[PW91+U] Cu2 S4 W1, sheet, uniaxial strain of +4% in the sheet plane, transverse to the shortest primitive vector: electron affinity χ = 4.34 eV
[r2SCAN] cubic perovskite YAlO3: atomic volume = 10.0 Å^3/atom [experiment: YAlO3 (P63/mmc): volume 12.34 Å³/atom (diffraction)]